Simulation summary

According to PBE+D3(BJ), InS in C2/m (remark: without LO-TO splitting) has a highest zone-center phonon frequency of 293 cm-1. As measured, InS (Pnnm) has a highest zone-centre phonon of 317.6 cm⁻¹ (single crystal, 300 K, Raman scattering). At the DFT (r2SCAN) level, Sn2Hf4SiGeO16 in P-4m2 shows a mean electron effective mass of 0.51 m_e. At the HSE06@PBE level, ordered GaP0.5As0.5 in Cm shows a theoretical band gap of 1.59 eV. Experimentally, GaP0.5As0.5 (alloy, F-43m) has a band gap of 2.0 eV (300 K). At the DFT (PBE) level, WMo in Cmmm (+1.5% biaxial strain in the (010) plane) (remark: without LO-TO splitting) shows a highest zone-center phonon frequency of 234 cm-1. At the DFT (PBEsol) level, Cd3SeTe2 in C2 shows a volume of 28.5 Å³/atom. According to PET-MAD-S 1.6+D3(BJ) (machine-learned potential), Au6Cs4S5 in P31m (+3% biaxial strain in the (0001) plane) has an energy relative to the unstrained cell of 3.401 meV/atom and a mean in-plane stress, positive in tension of 0.572 GPa. According to DFT (r2SCAN), Ti3TaNb4Ru8 in P4mm (-0.5% biaxial strain in the (100) plane) has a lattice constant c of 25.99 Å, a density of 10.28 g/cm³, a mean distance to the nearest neighbour of 2.671 Å, a shortest distance from Nb to its first shell of neighbours of 2.725 Å, a longest distance from Nb to its first shell of neighbours of 3.387 Å and a strain normal to the (100) plane of 0.394 %. At the RPBE+U level, Ti2CaSrO6 in Cmmm (-1% biaxial strain in the (001) plane) shows an energy relative to the unstrained cell of 2.068 meV/atom and a mean in-plane stress, positive in tension of -2.738 GPa. At the DFT (PBEsol) level, a sheet of InGaSe2 (remark: doubtful) shows an electron affinity of 4.22 eV. At the BLYP level, wurtzite AlN shows a volume of 11.0 Å³/atom. When AlN (P63mc) is measured, the volume is 10.43 Å³/atom (diffraction). At the DFT (PBE) level, MoW2Se9 in Cmmm shows a formation energy of 0.15 eV/atom. At the DFT (PBEsol) level, HfGeSiN4 in I212121 (remark: doubtful) shows a mean electron effective mass of 0.64 m_e.